Formula; Space group; experimental value; Theory; V/N [A^3/atom]
tungsten vanadium nitride (WVN); R3m; -; DFT-PBEsol; 11.1
Ir-Sn compound IrSn2; Fm-3m; volume 21.22 Å³/atom (diffraction); DFT-PBE; 22.1
La4P3Se; Pm-3m; -; PET-OMAD-S (machine-learned potential); 27.0
D022-Ga3Ti; -; volume 15.75 Å³/atom (diffraction); DFT-r2SCAN; 15.4
rock-salt potassium iodide; -; volume 43.78 Å³/atom (diffraction); DFT-PBEsol; 43.2
Na2O; Fm-3m; volume 14.25 Å³/atom (diffraction); DFT-PBEsol; 14.1
GaB2N2P; P3m1; -; MACE-MPA-0 (machine-learned potential); 9.8
antifluorite Rb2Te; Fm-3m; -; PBE+D2; 50.2